Calculations on Ga5P3As2 (space group C2) (biaxially strained by -3% in the (010) plane) with r²SCAN yield a calculated band gap of 1.42 eV. Measurements on unstrained GaAs0.4P0.6 (alloy, F-43m) find a band gap of 2.1 eV (300 K). With HSE, we obtain for CsNpCuS3 (space group Cmcm) (+3% uniaxial strain along [010]) (remark: doubtful) a calculated band gap of 1.87 eV. Calculations on Mn2Al (space group I4/mmm) (biaxially strained by -1% in the (110) plane) with HSE yield a calculated band gap of 0.00 eV. Calculations on Ca2TeF2 (space group P-3m1) with DD-r2SCANH yield a calculated band gap of 3.27 eV. With DD-r2SCANH, we obtain for Ba2CrNbO6 (space group Fm-3m) (remark: not the ground state) a calculated band gap of 3.45 eV. Calculations on Nb5Fe (space group P4/mmm) with LDA yield a calculated band gap of 0.00 eV. Calculations on AgMnSnSe4 (space group Imma) with HSE yield a calculated band gap of 0.00 eV. With SOGGA, we obtain for Hg3Zn3Se4Te2 (space group P3m1) (biaxially strained by +2% in the (0001) plane) a calculated band gap of 0.00 eV. With HSE, we obtain for Lu2Hf2O7 (space group C2/m) a calculated band gap of 5.80 eV. Calculations on Fe2PdPtTe8 (space group C2/m) with r²SCAN yield a calculated band gap of 0.00 eV. With r2SCANh, we obtain for InAl3BAs5 (space group Cm) a calculated band gap of 1.44 eV. With TPSS, we obtain for Nb2Ga (space group I4/mmm) (in the Nb2Sn lattice) a calculated band gap of 0.00 eV. With r²SCAN, we obtain for Fe2Pd8Ir (space group C2/m) a calculated band gap of 0.00 eV. Calculations on K2CaHfSe4 (space group P2/m) with HSEsol yield a calculated band gap of 1.67 eV. With GW (G0W0 from r2SCAN), we obtain for PbHg2STe2 (space group Imm2) (in the PbCd2STe2 lattice) a calculated band gap of 1.13 eV. Calculations on Mn2FePtNi8 (space group Cm) (biaxially strained by +0.8% in the (100) plane) with GGA-PBEsol yield a calculated band gap of 0.00 eV. Calculations on Cs2Ag2NiPdSe4 (space group Pmm2) with HSE yield a calculated band gap of 0.59 eV. Calculations on Rb4TeSSe4 (space group Cm) with DD-RSH-CAM yield a calculated band gap of 2.29 eV. With r2SCAN+rVV10, we obtain for L11 PtCu (space group R-3m) (-0.8% biaxial strain in the (10-10) plane) a calculated band gap of 0.00 eV. Calculations on CdHgS2 (space group R3m) with ωB97X yield a calculated band gap of 5.43 eV. Calculations on Mg2Ge5ZnO8 (space group P4mm) (at a pressure of 2 GPa) with B3LYP yield a calculated band gap of 1.83 eV. Calculations on Ag2VPO6 (space group C2/m) (+2% biaxial strain in the (100) plane, other dimensions held) with r²SCAN yield a calculated band gap of 1.97 eV. With HSE12, we obtain for Na4ZnP2 (space group R-3m) (in the Na4ZnAs2 lattice) a calculated band gap of 1.62 eV. Calculations on ZnAc2O4 (space group I4/mmm) (ε_biax = +1% in the (001) plane, all other strains zero) with r2SCANh yield a calculated band gap of 2.30 eV. Calculations on Pb2Zn2Se3Te (space group P3m1) with BEEF-vdW yield a calculated band gap of 0.80 eV. With HSE, we obtain for Mn4Pd8MgZnBi2 (space group C2/m) a calculated band gap of 0.00 eV. With r²SCAN, we obtain for Rh (space group R-3m) (at a pressure of 1.5 GPa) a calculated band gap of 0.00 eV. Measurements on Rh (Fm-3m) at ambient pressure find a band gap of 0 eV (a metal, no gap). Calculations on Ca2PbCl6 (space group P-31m) (+1.5% biaxial strain in the (0001) plane, other dimensions held) with vdW-DF-cx yield a calculated band gap of 3.98 eV. With GW (G0W0 from r2SCAN), we obtain for CS2 (space group P42/mnm) a calculated band gap of 5.50 eV. With MS-PBEl, we obtain for Pd4NiAuIn6 (space group I4/mmm) a calculated band gap of 0.00 eV. With r²SCAN, we obtain for SrRu2GeAs (space group Fmm2) (Fmm2 order) a calculated band gap of 0.00 eV. With r²SCAN, we obtain for Sr2AlNbO6 (space group Fm-3m) (biaxially strained by -1.5% in the (001) plane) a calculated band gap of 3.44 eV.